SrZn2Sb2 (P-3m1): calculated and measured properties

Lattice constant c: calculated: DFT (PBEsol) 7.607 Å; DFT (PBE) 7.738 Å; DFT (r2SCAN) 7.737 Å | expt.: 7.721 Å (polycrystal); 7.716 Å (diffraction)
Band gap: calculated: DFT-LDA 0.00 eV; optB88-vdW 0.00 eV; hybrid DFT (HSE06) 0.34 eV; DFT (r2SCAN) 0.00 eV; GW (G0W0 from HSE06) 0.54 eV; HSE06 with spin-orbit coupling 0.12 eV; WC 0.00 eV; PW91 0.00 eV; r²SCAN+D3(BJ) 0.00 eV; DFT (PBE) 0.00 eV; DFT (PBEsol) 0.00 eV; r²SCAN+D4 0.00 eV; rev-vdW-DF2 0.00 eV; AM05 0.00 eV | expt.: 0.27 eV (polycrystal, thermal gap from the Seebeck maximum)
Lattice constant a: calculated: DFT (PBE) 4.561 Å; DFT (r2SCAN) 4.51 Å; DFT (PBEsol) 4.481 Å | expt.: 4.503 Å (polycrystal); 4.5 Å (polycrystal, powder X-ray diffraction)
Volume: calculated: RPBE+SOC 29.02 Å³/atom; PBE+D3(BJ) 26.8 Å³/atom; hybrid DFT (HSE06) 27.47 Å³/atom; AM05 26.8 Å³/atom; PET-OMAD-S (machine-learned potential) 26.33 Å³/atom; DFT (PBEsol) 26.46 Å³/atom; vdW-DF-cx 26.6 Å³/atom; DFT (r2SCAN) 27.23 Å³/atom; MACE-MPA-0 (machine-learned potential) 27.93 Å³/atom; DFT (PBE) 27.93 Å³/atom; PBE+rVV10L 27.43 Å³/atom; SevenNet-l3i5 (machine-learned potential) 27.97 Å³/atom; PET-OMat-S (machine-learned potential) 27.95 Å³/atom; r²SCAN+rVV10 26.78 Å³/atom | expt.: 27.06 Å³/atom (diffraction)